We ran r²SCAN on an Ir atom occupying an Y lattice site (Ir_Y) in B1 yttrium mononitride (1 in 16) and found that its calculated max. energy gap near EF is 1.240 eV and its calculated ε(lowest unoccupied) − ε(highest occupied) is 1.240 eV. Experiment gives undoped YN (Fm-3m) a band gap of 1.5 eV. When W3MoS7Se in Pm is calculated with r²SCAN+rVV10, the calculated max. energy gap near EF is 0.965 eV and the calculated ε(lowest unoccupied) − ε(highest occupied) is 0.965 eV. We ran r²SCAN on a Li atom occupying a Cu lattice site (Li_Cu) (site 2 of 2) in CuTa2O6 (copper(II) tantalate) in Immm, no. 71 (1 in 4) and found that its calculated max. energy gap near EF is 0.987 eV and its calculated ε(lowest unoccupied) − ε(highest occupied) is 0.290 eV. In experiments on undoped CuTa2O6 (phase not stated), the band gap is 2.4 eV. When a Ce atom occupying a Ti lattice site (Ce_Ti) in α-PbO2-type titania (1 in 8) is calculated with HSE06, the calculated max. energy gap near EF is 3.975 eV and the calculated ε(lowest unoccupied) − ε(highest occupied) is 3.975 eV. In experiments on TiO2 (Pbcn), the band gap is 3.18 eV (powder, nanostructure, valence-loss EELS and UV-VIS diffuse reflectance). When a Sn atom occupying a vanadium lattice site (Sn_V) in V2OF4 in P-1, no. 2 (1 in 8) is calculated with HSE12, the calculated max. energy gap near EF is 3.110 eV, the calculated ε(lowest unoccupied) − ε(highest occupied) is 3.110 eV, the total magnetization of the cell is 13 Bohr magnetons and the largest single-site spin moment (m_max) is 1.639 Bohr magnetons. We ran r²SCAN on a Cd atom occupying a Pb lattice site (Cd_Pb) (6-fold site) in Pb3O4 (lead tetroxide) in P4_2/mbc, no. 135 (1 in 12) (remark: doubtful: the moment doesn't fit the electron count, so bands are partly filled on this k-mesh) and found that its calculated max. energy gap near EF is 1.313 eV and its calculated ε(lowest unoccupied) − ε(highest occupied) is 0.000 eV. Experiment gives undoped Pb3O4 (red lead, P42/mbc) a band gap of 2.14 eV. We ran r²SCAN+rVV10 on HfSnS4 in P3m1 and found that its calculated max. energy gap near EF is 1.407 eV and its calculated ε(lowest unoccupied) − ε(highest occupied) is 1.407 eV. When a Te atom occupying a Ge lattice site (Te_Ge) in ilmenite-type zinc metagermanate (1 in 8) is calculated with r²SCAN0, the calculated max. energy gap near EF is 3.465 eV and the calculated ε(lowest unoccupied) − ε(highest occupied) is 3.465 eV. When rhombohedral perovskite lanthanum aluminum oxide is calculated with WC, the calculated max. energy gap near EF is 3.784 eV and the calculated ε(lowest unoccupied) − ε(highest occupied) is 3.784 eV. In experiments on it, the band gap is 5.6 eV (perovskite). When chalcopyrite silver aluminum disulfide is calculated with AM05, the calculated max. energy gap near EF is 1.931 eV and the calculated ε(lowest unoccupied) − ε(highest occupied) is 1.931 eV. When it is measured, the band gap is 3.19 eV (the energy of the direct band-edge exciton, at 300 K, by thermoreflectance spectroscopy, on a single crystal). We ran rev-vdW-DF2 on an Al atom occupying a Zn lattice site (Al_Zn) in Mg2ZnBN3 in P6_3/mmc, no. 194 (1 in 6) and found that its calculated max. energy gap near EF is 0.507 eV and its calculated ε(lowest unoccupied) − ε(highest occupied) is 0.000 eV. When Ba2Nb2O7 in P21 is calculated with RS-DDH, the calculated max. energy gap near EF is 4.811 eV and the calculated ε(lowest unoccupied) − ε(highest occupied) is 4.811 eV. We ran HSE06 on Sb substituting for Te (site 2 of 2) in RbScTe2 in R3m (1 in 14) and found that its calculated max. energy gap near EF is 1.421 eV and its calculated ε(lowest unoccupied) − ε(highest occupied) is 0.000 eV. We ran mBEEF on a Fe atom occupying a Pt lattice site (Fe_Pt) (site 1 of 2) in a sheet of TiSnPt2Se8 (titanium tin platinum selenide) (1 in 6) and found that its calculated max. energy gap near EF is 0.412 eV and its calculated ε(lowest unoccupied) − ε(highest occupied) is 0.412 eV. When a Na atom occupying a Li lattice site (Na_Li) (site 2 of 2) in Li2LaYTe4 (lithium lanthanum yttrium telluride) in P2/m, no. 10 (1 in 8) is calculated with HISS+SOC, the calculated max. energy gap near EF is 1.653 eV and the calculated ε(lowest unoccupied) − ε(highest occupied) is 1.653 eV. We ran HSE06+D3(BJ) on a neutral Te-on-In antisite defect (Te_In) in AuInTe2 (gold indium telluride) in Pbcn, no. 60 (32-atom cell) and found that its calculated max. energy gap near EF is 0.253 eV and its calculated ε(lowest unoccupied) − ε(highest occupied) is 0.000 eV. We ran HSE06 on In5Ga2P4As3 in Cm and found that its calculated max. energy gap near EF is 1.044 eV and its calculated ε(lowest unoccupied) − ε(highest occupied) is 1.044 eV. When a B atom occupying an Al lattice site (B_Al) in β-silver aluminum oxide (1 in 8) is calculated with r²SCAN, the calculated max. energy gap near EF is 1.232 eV and the calculated ε(lowest unoccupied) − ε(highest occupied) is 1.232 eV. In the lab, undoped AgAlO2 (orthorhombic β, Pna21) shows a band gap of 2.95 eV. We ran HSE06 on a Sb atom occupying a P lattice site (Sb_P) (next to 2 Al and 2 B) in AlB2P2As in C2, no. 5 (1 in 12) and found that its calculated max. energy gap near EF is 1.194 eV and its calculated ε(lowest unoccupied) − ε(highest occupied) is 1.194 eV. When Mg2InAl3O8 in C2/m is calculated with SCAN+rVV10, the calculated max. energy gap near EF is 4.266 eV and the calculated ε(lowest unoccupied) − ε(highest occupied) is 4.266 eV. When Cs2BaThS4 in P2/m is calculated with DSH, the calculated max. energy gap near EF is 3.840 eV and the calculated ε(lowest unoccupied) − ε(highest occupied) is 3.840 eV. When a P atom occupying an O lattice site (P_O) (site 4 of 4) in Ba3Sr4O7 (barium strontium oxide) in Immm, no. 71 (1 in 14) is calculated with r²SCAN+D3(BJ) (remark: doubtful), the calculated max. energy gap near EF is 1.153 eV. When ordered Ge0.25Si0.75 in Cmcm, no. 63 (under +2.4% of biaxial strain in the (010) plane) is calculated with HSE06, the calculated max. energy gap near EF is 0.733 eV and the calculated ε(lowest unoccupied) − ε(highest occupied) is 0.733 eV. We ran HSE06 on a Lu atom occupying a Mg lattice site (Lu_Mg) (2-fold site) in MgB7 (magnesium heptaboride) in C2/m, no. 12 (1 in 8) and found that its calculated max. energy gap near EF is 1.748 eV and its calculated ε(lowest unoccupied) − ε(highest occupied) is 0.000 eV. Experimentally, undoped MgB7 (Imma) has a band gap of 1.9 eV (single crystal, UV-vis spectroscopy). We ran M08-SO on Al2BP2As in P3m1 and found that its calculated max. energy gap near EF is 3.583 eV and its calculated ε(lowest unoccupied) − ε(highest occupied) is 3.583 eV. We ran HSE06 on RbHS (rubidium hydrogen sulfide) in R3m, no. 160 and found that its calculated max. energy gap near EF is 4.297 eV and its calculated ε(lowest unoccupied) − ε(highest occupied) is 4.297 eV. When Ge substituting for O (site 1 of 4) in CaAl4O7 in C2/c (1 in 28) is calculated with LDA (remark: doubtful), the calculated max. energy gap near EF is 1.764 eV. We ran HSE06 on a vanadium atom occupying a Zn lattice site in ordered Hg0.75Zn0.25Te in R3m, no. 160 (1 in 4) (remark: doubtful: the moment doesn't fit the electron count, so bands are partly filled on this k-mesh) and found that its calculated max. energy gap near EF is 0.316 eV, its calculated ε(lowest unoccupied) − ε(highest occupied) is 0.000 eV, its total magnetization of the cell is 2.75 Bohr magnetons and its largest single-site spin moment (m_max) is 2.591 Bohr magnetons. When a neutral S-on-Te antisite defect (S_Te) in Pb4S2SeTe in C2, no. 5 (32-atom cell) is calculated with PBE0-1/3, the calculated max. energy gap near EF is 1.982 eV and the calculated ε(lowest unoccupied) − ε(highest occupied) is 1.982 eV. We ran HSE06 on an Al atom occupying a Zn lattice site (Al_Zn) (site 4 of 4) in Hg2Zn4STe5 in P1, no. 1 (1 in 12) and found that its calculated max. energy gap near EF is 0.922 eV and its calculated ε(lowest unoccupied) − ε(highest occupied) is 0.000 eV. When a neutral Te vacancy defect (Vac_Te) (site 1 of 4) in MgCd7Se3Te5 in Cm, no. 8 (32-atom cell) is calculated with r²SCAN0, the calculated max. energy gap near EF is 2.533 eV and the calculated ε(lowest unoccupied) − ε(highest occupied) is 2.533 eV. When Sn3PtS3Se5 in P3m1, no. 156 is calculated with HSE06, the calculated max. energy gap near EF is 0.858 eV and the calculated ε(lowest unoccupied) − ε(highest occupied) is 0.858 eV.